Crystal	Space group	System	Method	Remark	Calculated minimum direct band gap [eV]	lab value
CsBH4	F-43m	(001) surface, 3.6 Å film	evGW0@r2SCAN	doubtful	9.407	-
SrAuP	#198	-	HSEsol	-	1.449	-
(11-20) MgHgZn2S4 surface	#160	3.9 Å thick film	HSEsol	-	3.559	-
(10-11) ZnGeO3 ilmenite surface	-	8.2 Å thick film	HSEsol	-	3.528	-
CsLiMgS2	#119	-	DFT-PBEsol	-	3.404	-
Lu2MoO6	I-42m	-	HISS	-	5.955	-
(0 0 1) ScBiO3 surface	#14	11.3 Å thick film	HISS	-	4.695	-
(0 1 0) ordered Si0.5Ge0.5 surface	#58	H-terminated 11.8 Å slab	DFT-r2SCAN	-	1.236	-
K2UO4	#139	-	DFT-HSE06	-	4.139	-
Mg2CdS2Se	Cmc21	(100) surface, 18.5 Å film	DFT-HSE06	-	3.497	-
(0 1 0) Li3TaO4 surface	#12	4.6 Å thick film	HISS+SOC	-	3.272	bulk Li3TaO4 (alloy, Fm-3m): smallest direct gap 4.95 eV (diffuse reflectance)
(10-10) AcTlSe2 surface	#166	13.0 Å thick film	DFT-HSE06	-	2.060	-